Calculated properties

The (01-11) surface of HgBi2 (P-3m1) was studied in r²SCAN+rVV10, where its γ$_{surf}$ equals 0.41 J m⁻².

Within r2SCAN, the (001) surface of LiBaGe2 (Pnma) is found to have a γ$_{surf}$ of 0.38 J m⁻².

Within r2SCAN, a (10-11)-oriented surface of Zr2TlN MAX phase is found to have an E$_{vac}$ − E$_{F}$ of 3.77 eV.

KY(SeO$_{3}$)$_{2}$ (Pnma) was studied in r2SCAN, where its average volume per atom equals 16.8 Å^3/atom. Measurements on it find a volume of 16.55 Å³/atom (298 K, diffraction).

TiOF (P4/mmm) was studied in r²SCAN+rVV10, from the Fermi surface, where its average Drude plasma frequency equals 4.73 eV.

Tl3TaSe4 (I-43m) was studied in HSEsol, where its net magnetization equals 0.00 μB/atom.

The (111) face of Th$_{2}$Cu$_{2}$Sn (P4/mbm) was studied in r2SCAN, where its γ$_{surf}$ equals 1.28 J m⁻².

Within full matrix elements in PBEsol, on HSE06's bands, BaSn3O4 (P-62c) (carriers: holes) is found to have a hole mobility calculated with full matrix elements of 21 cm²/(V s).